* Hf3Nb3TiC7 (Cm), neutral C vacancy (site 5 of 7), 42-atom cell, from the pure elements: r²SCAN+SOC (remark: doubtful: it includes the strain energy of another functional's geometry) ΔE_f 0.50 eV
* Y4BiAs2Se (P2/m, no. 10): HSE06 density of states N(E) averaged over approximately E_F ± 0.4 eV 0.238 states/eV per atom
* Ti2TaZn6 (P6/mmm), (10-10) surface, 6.3 Å film: PBEsol γ_surf 1.82 J/m^2
* Sc4In2O (I4/mmm, no. 139): HSE06 (remark: doubtful: it includes the strain energy of another functional's geometry) formation energy -1.22 eV per atom
* Fe3Pt2Pd, slab cut parallel to the (101) plane, thickness ≈ 10 Å, indexed as {301} in the underlying tetragonal cell: PBEsol+DMFT calculated band-gap energy 0.00 eV
* InGa5N3PAs2 (Cm, no. 8): MS-B86bl (remark: doubtful: it includes the strain energy of another functional's geometry) formation energy 0.07 eV per atom
* Pt2PdNi6 (P4_2/mnm, no. 136): r²SCAN elastic constant C13 167.7 GPa, elastic constant C33 287.4 GPa, elastic constant C44 107.9 GPa, max. atomic spin moment m_s 0.893 μ_B, ν_VRH 0.318, longitudinal acoustic velocity (polycrystalline average) 5.039 km/s
* HgZn2S3 (Pmm2): PBEsol shear modulus (VRH average) 26.61 GPa, E_VRH 71.07 GPa, ν_VRH 0.335
* sillimanite (Al2SiO5) (Pnma, no. 62): MS0 calculated largest energy gap near the Fermi level 5.987 eV, calculated ε(lowest unoccupied) − ε(highest occupied) 5.987 eV; vs expt.: band gap = 9.1 eV (single crystal, XPS valence edge plus core-level electron energy loss onset)
* copper aluminum ditelluride (P3m1, no. 156): PBEsol shear modulus (VRH average) 18.73 GPa, E_VRH 50.45 GPa, elastic constant C11 80.06 GPa, elastic constant C12 49.57 GPa, elastic constant C13 31.19 GPa, elastic constant C33 110.2 GPa
* ScCuSSe (110) (C2/m, no. 12), film 10.7 angstroms in thickness: PBEsol γ_surf 0.72 J/m^2
* Sc3Ru2Pt (101) (P4/mmm, no. 123), film 12.2 angstroms in thickness: r²SCAN+SOC (remark: doubtful: it includes the strain energy of another functional's geometry) γ_surf 2.19 J/m^2